Computed values

Within DFT-r2SCAN, Tc2MoTi (Fm-3m, #225) is found to have an electrical resistivity due to phonon scattering at 300 K in the direction of highest conductivity, calculated with r²SCAN of 10.80 micro-ohm cm, a resistivity anisotropy ρ_max/ρ_min (r2SCAN) of 1.00, an electron-phonon resistivity at 77 K in the Ziman approximation of 1.06 micro-ohm cm, a temperature coefficient of the phonon-limited resistivity at 300 K in r2SCAN of 0.389 % per K, a Drude mean free time of electrons at 300 K from the r2SCAN functional of 24.8 fs and a ħω_p (r²SCAN) of 4.28 eV.
FeCo3AlSi (P3m1) was studied in DFT-r2SCAN, where its heat of formation equals -0.45 eV atom⁻¹.
YRu3Si2 (Cccm) was studied in r2SCAN+rVV10, where its heat of formation equals -0.71 eV atom⁻¹.
Within DFT-r2SCAN, CuAgSiTe3 (Cc, #9) (temperature: 300) is found to have a κ_L along c at 300 K (r2SCAN-BTE) of 1.72 W/(m K).
Within DFT-r2SCAN, the (011) surface of CdHgP4 (Pc, #7) is found to have a surface formation energy of 0.49 J/m².
CdAg2GeO4 (Pmn21, #31) was studied in HSE06+D3, where its calculated minimum vertical gap between the valence and conduction bands equals 1.47 eV and its ρ_calc equals 6.59 g/cm³.
When CoCsO2 (Cmce) is measured, the ordered moment is 2.628 μB (for Co, 300 K, neutron powder diffraction). Within r2SCAN+U, CoCsO2 (I-42d, #122) is found to have a max. atomic moment of 2.72 μ_B, a saturation magnetisation μ_0M_s of 0.00 T and an energy gain of the FM state over the most stable alternative spin configuration of -295 meV per magnetic atom.
RuOsTe2S2 (Pc) was studied in optB86b-vdW, where its net spin moment equals 0.00 μB/atom.
Zr4O9 (P1, #1) was studied in DFT-r2SCAN, where its ρ_calc equals 5.81 g/cm³, its energy relative to the most stable decomposition products equals 120 meV/atom and its E_coh per atom equals 7.05 eV atom⁻¹.
Within BSE on r2SCAN, (SF3)(BF4) (Cmc21) is found to have a S K-edge linear dichroism of 2.14 Mb and an energy of the first S K-edge peak below the conduction band minimum (BSE) of 7.7 eV.
Bi2TlBa2 (Immm, #71) was studied in DFT-r2SCAN, where its V/N equals 40.0 Å^3/atom.
Within Boltzmann equation in the hybrid HSE06, PtNiO3 (R3c, #161) (temperature: 300) (remark: without scattering by spins) is found to have an average lattice thermal conductivity at 300 K from the Boltzmann transport equation (HSE06) of 44.54 W/(m K), a lattice contribution to the thermal conductivity at 300 K, minimized over direction (Boltzmann equation, HSE06 hybrid functional) of 42.89 W/(m K) and a highest-to-lowest directional ratio of lattice thermal conductivity κ_l at 300 K obtained by solving the BTE with HSE06 of 1.12.
In experiments on HfO2 (phase not stated), the band gap is 5.5 eV (bulk). Within DFT-HSE06, HfO2 (hafnium dioxide) (Pnma, #62) is found to have a calculated electronic band gap of 6.44 eV.
Within r2SCAN+U, GaFe7Ba8Si4O28 (P1, #1) (remark: the magnetic order is undecided) is found to have a max. atomic moment of 3.75 μ_B, a saturation magnetisation μ_0M_s of 0.08 T and an energy gain of the FM state over the most stable alternative spin configuration of -113 meV per magnetic atom.
Within DFT-r2SCAN, La2BaS4 (I-42d, #122) is found to have a net spin moment of 0.00 μB/atom.
CuK3O2F2 (Immm, #71) was studied in DFT-HSE06, where its calculated minimum vertical gap between the valence and conduction bands equals 3.36 eV.
Within r2SCAN+D4, AlSiS (R-3m) is found to have a net spin moment of 0.00 μB/atom.
Within DFT-r2SCAN, Ti3Nb2Al (Cmmm) is found to have a max. atomic moment of 0.69 μ_B, a saturation magnetisation μ_0M_s of 0.00 T, a magnitude of the spin polarization at the Fermi level of 0.00 % and an energy gain of the FM state over the most stable alternative spin configuration of -22.3 meV per magnetic atom.
AuAlTe2 (Ibam) (temperature: 300) was studied in Boltzmann equation in PET-MAD, on a structure that the potential relaxed and DFT didn't, where its coherence (tunnelling) conductivity normalised to total κ_L at 300 K (BTE, MLIP force constants) equals 4.17 %, its relative weight of the four-phonon channel in the scattering of phonons that carry heat, from MLIP-based Boltzmann transport at 300 K equals 19.2 %, its phonon mean free path at 50% cumulative lattice thermal conductivity at 300 K (BTE, machine-learning potential) equals 8.0 nm, its MLIP lattice thermal conductivity in the a direction at 300 K from the phonon BTE equals 1.40 W/(m K), its κ_lat along the b axis at 300 K from the phonon Boltzmann equation with a machine-learned potential equals 0.34 W/(m K) and its MLIP-based BTE lattice thermal conductivity along c at 300 K equals 1.80 W/(m K).
Within DD-r2SCANH, CaMg3(CO3)4 (R32) is found to have a calculated electronic band gap of 9.66 eV.
Within r2SCAN+rVV10, Ir15Bi12Sb5S16 (R3, #146) is found to have a V/N of 19.7 Å^3/atom.
SiC3 (Pnma, #62) was studied in DFT-r2SCAN, where its net spin moment equals 0.00 μB/atom.
Within DD-r2SCANH with spin-orbit coupling, CsAsO3 (P21/c, #14) is found to have a calculated electronic band gap of 7.90 eV.
Measurements on SnSe2 (P-3m1) find a band gap of 1.02 eV. SnSe2 (tin(IV) selenide) (R-3m, #166) was studied in G0W0 with spin-orbit coupling, where its calculated electronic band gap equals 1.15 eV.